2H-WS2 in P63/mmc, sheet, 4 layers
functional: HSE06@PBE
electron affinity: 3.67 eV
experiment: WS2 (R3m): electron affinity = 3.62 eV (film, 1 layer, inverse photoemission with UPS)

V₆Cr₅In in Immm
functional: DFT-PBEsol
density of states within about 0.4 eV of the Fermi level: 0.902 states/eV per atom

V₄Mo₅ in I4/mmm
functional: DFT-PBEsol
lowest optical phonon at the zone centre (negative if imaginary): 142.4 cm⁻¹

ZrTiTa12W2 in Fm-3
functional: DFT-PBEsol
calculated band gap: 0.00 eV

VFe₂C in Pna2₁
functional: DFT (r2SCAN)
remark: doubtful
net moment: 0.86 μB per atom

InAlS2 in C2, (100) surface, 5.0 Å film
functional: DFT-PBEsol
electron affinity: 2.97 eV

ZrVI₆ in P-31m, neutral I vacancy (Vac_I), supercell of 24 atoms
functional: B1WC
remark: not the ground state
calculated gap between filled and empty levels: 0.842 eV
net spin moment of the cell: 8 μB
largest spin moment on one atom: 2.575 μB

Na₂YAgI₆ in R3, neutral I vacancy (V_I) (4-fold site), supercell of 30 atoms
functional: DFT-PBEsol
net spin moment of the cell: 1 μB
largest spin moment on one atom: 0.224 μB